Simulation summary

[r2SCAN+SOC] AgIn (space group C2/m), +3% biaxial strain parallel to (001) (remark: doubtful): energy difference ΔE with respect to the unstrained lattice = 9.461 meV/atom
[DFT-PBEsol] NaYF4 (space group R-3m): low-frequency dielectric constant = 9.5
[HSEsol] tiemannite (mercury selenide): computed Eg = 0.00 eV; vs measured: band gap = 0.0 eV (zero-gap material)
[DFT-PBEsol] BrLaS4Sc2 (space group P4/mmm): Debye temperature derived from elastic moduli = 241.6 K
[HSE06@PBE] KMgYN2 (space group P-4m2), at 4 GPa: computed lowest direct band-gap energy E_dir = 2.896 eV
[DFT-r2SCAN] ordered Li2CdSn0.5Ge0.5S4 (space group Pm): length of lattice vector a = 6.467 Å, b lattice parameter = 7.887 Å, lattice constant c = 6.924 Å, volumetric mass density = 3.293 g/cm3, average nearest-neighbor distance ⟨dNN⟩ = 2.363 Å, conventional unit-cell parameter β = 90.25 degrees
[DFT-PBE] O8Ti3V (space group Immm), uniaxial [010] strain of +1%: maximum spin magnetic moment on a single atom = 0.875 μ_B, energy difference ΔE with respect to the unstrained lattice = 1.090 meV/atom, uniaxial stress σ (positive in tension) = 3.668 GPa
[DFT-PBEsol] Ge2NbSi6Ti2Zr (space group C222), -1.6% biaxial strain parallel to (010): maximum first-shell Nb–neighbour separation r_max = 2.743 Å, out-of-plane strain normal to (010) = 0.678 %
[HSE06@PBE] MoSTe, 2D sheet, uniaxial ε = +2% along the shortest lattice translation: computed Eg = 1.39 eV
[PBE+D3(BJ)] Ta2SSe3 (space group Cm): cell volume per atom = 20.7 Å³ per atom
[DFT-PBEsol] GeO6PbSr2 (space group P4/mmm): ΔEf = -1.98 eV/atom
[rev-vdW-DF2] O2SnSr (space group P4mm): volumetric mass density = 5.842 g/cm3, average nearest-neighbor distance ⟨dNN⟩ = 2.289 Å, length of lattice vector a = 4.189 Å, lattice constant c = 3.860 Å, average Sr-site bond length (4 nearest neighbors) = 2.494 Å
[HSE06@PBE] PtZrSSe3, sheet: computed lowest direct band-gap energy E_dir = 1.694 eV
[DFT-PBEsol] tungsten tetraboride (space group Immm), lattice fixed to that of CrB4 (remark: without LO-TO splitting): maximum zone-center phonon frequency (no LO-TO splitting) = 1111 cm-1
[SCAN] C4Si3W (space group P3m1) (remark: doubtful: it includes the strain energy of another functional's geometry): ΔEf = -0.04 eV/atom
[HSE06@PBE] Hf3O8Si (space group P2/m): computed Eg = 4.90 eV
[DFT-PBEsol] ordered Cd0.6Zn0.4S0.6Se0.4 (space group R3m), -4.5% uniaxial deformation along [1-100], cell otherwise fixed: orientationally averaged effective hole mass (harmonic average) = 0.261 m0, energy difference ΔE with respect to the unstrained lattice = 15.73 meV/atom, uniaxial stress σ (positive in tension) = -4.488 GPa
[RPBE] La4O4SSe (space group P2/m), +3.6% biaxial strain parallel to (001): orientationally averaged effective hole mass (harmonic average) = 1.095 m0, energy difference ΔE with respect to the unstrained lattice = 23.42 meV/atom, mean in-plane stress σ∥ (positive = tensile) = 4.751 GPa
[rev-vdW-DF2] CdCl2 (space group R-3m): cell volume per atom = 25.0 Å³ per atom; vs measured: volume = 24.94 Å³/atom (diffraction)
[SCAN] AlBP2 (space group Pmma): electronic DOS in a window of about ±0.2 eV centered on the Fermi energy = 0.024 states/eV per atom
[rSCAN] BiMn2O6Sc (space group R3), uniaxial [0001] strain of +3.6%: maximum spin magnetic moment on a single atom = 4.105 μ_B
[PBE+D3(BJ)] AuInSTe (space group R3m): cell volume per atom = 27.9 Å³ per atom
[PBE+D3(BJ)] Mo3ReS8 (space group Pmm2), +1% biaxial strain parallel to (010): cell volume per atom = 17.4 Å³ per atom
[DFT (LDA)] CCrNTi (space group P4/mmm), uniaxial [100] strain of -1% (remark: not the ground state): electronic DOS in a window of about ±0.2 eV centered on the Fermi energy = 0.836 states/eV per atom, average Fermi velocity = 2.981 10⁵ m/s, spin polarization near the Fermi level = 41.14 %, maximum spin magnetic moment on a single atom = 1.295 μ_B, energy difference ΔE with respect to the unstrained lattice = 1.113 meV/atom, uniaxial stress σ (positive in tension) = -3.955 GPa